Calculated properties

formula & symmetry & system & functional & volume [Å³ per atom] & experiment \\
\hline
monoclinic TiVO4 & P21/c & - & PET-OMat-S (machine-learned potential) & 10.5 & - \\
cubic Ca2HfMnO6 & Fm-3m & - & PBE+U & 12.1 & - \\
orthorhombic TiNiSi2 & Pmn21 & - & PET-OMat-S (machine-learned potential) & 13.1 & - \\
cubic Hf3NbO8 & Pm-3m & -1.5% equibiaxial strain in (001) & PET-OMat-S (machine-learned potential) & 10.6 & - \\
monoclinic ordered ZnS0.25Se0.25Te0.5 & Pm & - & Stillinger-Weber (force field) & 24.9 & - \\
hexagonal MgS & P63mc & -1.5% equibiaxial strain in (11-20) & PBEsol & 22.3 & unstrained MgS (Fm-3m): volume = 17.61 Å³/atom (diffraction) \\
NiZnInBi & P3m1 & +0.5% biaxial strain in the (0001) plane & LDA & 19.4 & - \\
monoclinic KHS & P21/m & - & SevenNet-0 (machine-learned potential) & 24.1 & - \\
orthorhombic ordered Mg0.5Zn0.5PC & Pmm2 & - & PBEsol & 16.4 & - \\
tetragonal ordered Hf0.5Ti0.5V2H4 & I-4 & 8 GPa & PET-OMAD-S (machine-learned potential) & 7.3 & - \\
TiC & P63mc & - & PET-OMat-S (machine-learned potential) & 11.2 & TiC (Fm-3m): volume = 10.13 Å³/atom (diffraction) \\
Bi2TiAlO6 & Fm-3m & - & SevenNet-l3i5 (machine-learned potential) & 11.6 & - \\
NbW3S7Se & P3m1 & -0.8% uniaxial strain along [11-20] & GFN1-xTB (tight binding) & 17.0 & - \\
tetragonal BeTe3 & P-421m & - & PBEsol & 29.1 & - \\
cubic Tl3BiF6 & Fm-3m & 0.5 GPa & SevenNet-0 (machine-learned potential) & 23.3 & - \\
tetragonal BaYAu2O5 & P4/mmm & - & MACE-MPA-0 (machine-learned potential) & 15.4 & - \\
trigonal AlBNAs & P3m1 & - & LDA & 14.0 & - \\
Sr2Ga3Al5 & P2 & at 1 GPa & PBE+D3(BJ) & 20.9 & - \\
monoclinic CuCo2InO4 & C2/m & +1% equibiaxial strain in (001) & PBEsol & 10.7 & - \\
orthorhombic PtPdNiSi & Pmc21 & - & RPBE & 14.4 & - \\
rhombohedral ordered Ta0.6Nb0.4C & R-3m & - & PBE & 11.3 & - \\
trigonal MgBrI & P3m1 & - & PBE+D3(BJ) & 29.9 & - \\
Fe2Co2PtNi7 & Pmm2 & +4.5% biaxial strain in the (001) plane & PBE & 11.8 & - \\
rock-salt LaAs & - & - & r²SCAN & 29.7 & volume = 28.72 Å³/atom (diffraction) \\